Computed values

DFT-PBEsol predicts that ordered In<sub>0.25</sub>Al<sub>0.5</sub>Ga<sub>0.25</sub>As<sub>0.75</sub>Sb<sub>0.25</sub> (010) in #8 (10.4 Å film) has a theoretical band gap of 0.68 eV.
DFT (LDA) predicts that CdNiTi in #189 has a theoretical band gap of 0.00 eV.
DFT-r2SCAN gives the (10-10) surface of SrAg4Sb2 in R-3m (5.4 Å film) a theoretical band gap of 0.00 eV.
rVV10 gives the (100) surface of Cu3Se2 in P-421m (12.5 Å film) a theoretical band gap of 0.00 eV.
PBE0@PBE predicts that a 2D sheet of alpha-GeS (1 layer) has a theoretical band gap of 3.08 eV. In the lab, GeS (Pnma) shows a band gap of 1.6 eV (nanostructure, 60 layers, absorption edge).
DFT-PBEsol gives PtCuAl4 in R-3m a theoretical band gap of 0.00 eV.
MS2 predicts that HfGeSi<sub>4</sub>N<sub>8</sub> in #6 has a theoretical band gap of 3.00 eV.
DFT-PBEsol gives α-Al<sub>2</sub>O<sub>3</sub> a theoretical band gap of 5.68 eV. Experiment gives Al2O3 (R-3c) a band gap of 8.8 eV.
HSE06@PBE gives the (001) surface of anatase-type ZrO2 in I41/amd (5.3 Å film) a theoretical band gap of 5.59 eV. In the lab, ZrO2 (phase not stated) shows a band gap of 5.8 eV (gate oxide).
HSE06@PBE gives the (100) surface of matlockite (PbFCl) in P4/nmm (6.1 Å film) a theoretical band gap of 4.34 eV. When bulk PbFCl (P4/nmm) is measured, the band gap is 5.2 eV (single crystal, reflection spectroscopy).
DFT-PBE gives Rb<sub>2</sub>S<sub>3</sub> (100) in #36 (3.8 Å film) a theoretical band gap of 1.56 eV.
RPBE+D3 predicts that ordered Mg<sub>0.5</sub>Zn<sub>0.5</sub>Cl<sub>2</sub> in #10 has a theoretical band gap of 4.54 eV.